Computed values

crystal & space group & case & experiment & theory & remark & result \\
\hline
Ca6Cr5O15 & P1 & - & - & r2SCAN & - & net magnetization 0.1 μB per atom \\
L12 MnZn3 & - & - & - & SevenNet-l3i5 (machine-learned potential) & not the ground state & longitudinal sound speed in the polycrystalline material 4.239 km/s; polycrystalline transverse sound velocity 1.828 km/s; θD from the mean sound velocity 255.2 K \\
OsSbS & P21/c & lattice parameters set to FeSbS values & - & PBEsol & - & mean nearest-neighbour distance 2.304 Å; avg. NN distance at the Os site (3 neighbors) 2.257 Å \\
Cu2InAlO4 & C2/m & - & - & MS2 & doubtful & harmonic mean of the directional hole effective masses 2.891 m0 \\
AlVC2 & P3m1 & - & - & LDA & doubtful: it includes the strain energy of another functional's geometry & formation enthalpy 0.2 eV/atom \\
VRu5Co4 & P4/mmm & - & - & PBEsol & - & formation enthalpy 0.2 eV/atom \\
CrW3C2N2 & Fmm2 & +2.4% biaxial strain in the (001) plane, other dimensions held & - & SevenNet-0 (machine-learned potential) & - & E_strain 25.50 meV per atom; average in-plane stress (tensile positive) 16.21 GPa \\
Mn2GaSi & Pmn21 & spins alternating (100) planes & - & PBE & - & net magnetization 0.0 μB per atom \\
CsTlCl3 & Fm-3m & +2% uniaxial strain parallel to [110] & - & LDA & - & volume 32 Å^3/atom \\
ScAlO3 & R3c & - & ScAlO3 (Pnma): longitudinal speed of sound 9.25 km/s (polycrystal, bulk density 4.15 g/cm3); ScAlO3 (perovskite, Pnma): transverse speed of sound 5.72 km/s (isotropic aggregate) & SevenNet-0 (machine-learned potential) & - & C44 95.63 GPa; ν (Hill average) 0.281; longitudinal sound speed in the polycrystalline material 8.849 km/s; polycrystalline transverse sound velocity 4.885 km/s; θD from the mean sound velocity 750.8 K \\
4H-SiC & P63mc & P63mc starting geometry (form 1) & band gap 3.26 eV (4H, indirect) & r²SCANh & - & theoretical E_gap 3.2 eV \\
LaB6 & Pm-3m & at 6 GPa & LaB6 (Pm-3m) at ambient pressure: volume 10.26 Å³/atom (diffraction) & WC & - & volume 10 Å^3/atom \\